First-principles data

SnS2 (space group Fd-3m) / HSE06 / a-axis lattice constant: 10.41 Å / ρ: 4.301 g cm⁻³ / average nearest-neighbor distance: 2.565 Å / d_min(Sn–first shell): 2.565 Å / longest Sn–neighbour distance in the first coordination sphere: 2.565 Å; vs experiment: SnS2 (P-3m1): density 4.5 g/cm³ (288 to 298 K)
chalcopyrite zinc tin phosphide / HSE06 / a-axis lattice constant: 5.666 Å / lattice parameter c: 11.34 Å / ρ: 4.490 g cm⁻³ / average nearest-neighbor distance: 2.427 Å / d_min(P–first shell): 2.398 Å / longest P–neighbour distance in the first coordination sphere: 2.512 Å; vs experiment: a = 5.65, c = 11.3 Å, density 4.53 g/cm³ (chalcopyrite, from lattice constants)
Al2In3BP6 (space group P3m1), at 4.5 GPa / r²SCAN / a-axis lattice constant: 3.853 Å / lattice parameter c: 19.18 Å / ρ: 4.008 g cm⁻³ / average nearest-neighbor distance: 2.295 Å / d_min(B–first shell): 1.922 Å / longest B–neighbour distance in the first coordination sphere: 1.922 Å
ZnMgSSe (space group P2/m), at 3 GPa / r²SCAN / a-axis lattice constant: 6.379 Å / cell parameter along the b axis: 3.677 Å / lattice parameter c: 6.386 Å / ρ: 4.723 g cm⁻³ / average nearest-neighbor distance: 2.579 Å / d_min(Se–first shell): 2.626 Å